DFT results

When GaCr4Nb [F-43m, #216] is calculated with DFT-r2SCAN, the mean density of states in a window of roughly ±0.4 eV centred on EF is 0.575 states/eV per atom.
When the ThSi2-type YSi2(1 1 0) surface [I41/amd, #141] (t_film = 8.3 Å) is calculated with DFT-r2SCAN, the mean nearest-neighbor separation is 2.568 Å, the film thickness measured between the outermost atomic centers is 7.129 Å and the shortest interatomic contact is 2.342 Å.
We ran DFT-HSE06 on Zn2NiScY2 [P2/m, #10] and found that its mean density of states in a window of roughly ±0.4 eV centred on EF is 0.544 states/eV per atom and its energy relative to the composition-weighted average of Sc3NiZn2 and Y3NiZn2 in their Cmmm forms is 26.70 meV atom⁻¹.
We ran HSEsol on the Nb2Ti(1 0 0) surface [I4/mmm, #139] (t_film = 11.4 Å) (remark: doubtful: it includes the strain energy of another functional's geometry) and found that its surface energy σ is 2.17 J m-2.
We ran PET-OMat-S+D3(BJ) (machine-learned potential) on BiInS [C2/m, #12] and found that its wavenumber of the lowest-lying optical phonon at the Brillouin zone centre (negative if imaginary) is 36.50 cm^-1.
We ran DFT-r2SCAN on the Tl2MgCl4(1 1 0) surface [C2/m, #12] (t_film = 10.8 Å) and found that its calculated smallest direct gap is 4.157 eV.
When potassium incorporated on the barium sublattice (K_Ba) (site 1 of 2) in 6H-RuBaO3 (on 1 of 6 sublattice sites) is calculated with PBEsol+DMFT, the maximum long-time d-shell magnetic moment in the paramagnetic phase is 1.359 μB and the maximum equal-time d-shell moment is 2.041 μB.
When Zn3Mg2S4Se [I-4m2, #119] is calculated with DFT-r2SCAN, the average volume per atom is 21.4 Å3/atom.
When the (100) surface of TiTaSi [P4/nmm] (10.7 Å film) is calculated with DFT-HSE06, the mean density of states in a window of roughly ±0.2 eV centred on EF is 0.534 states/eV per atom.
When scheelite-type VScO4 is calculated with DFT-r2SCAN, the average volume per atom is 10.4 Å3/atom. In the lab, VScO4 (I41/amd) shows a volume of 11.72 Å³/atom (diffraction).
We ran vdW-DF2 on a free-standing 2D crystal of AgNb2F12 [P-1, #2] (number of layers: 2) and found that its mean density of states in a window of roughly ±0.2 eV centred on EF is 0.376 states/eV per atom.
When the Cd2MgSe3(10-10) surface [P-3m1, #164] (t_film = 10.3 Å) is calculated with MS2 (remark: doubtful: it includes the strain energy of another functional's geometry), the surface energy σ is 0.71 J m-2.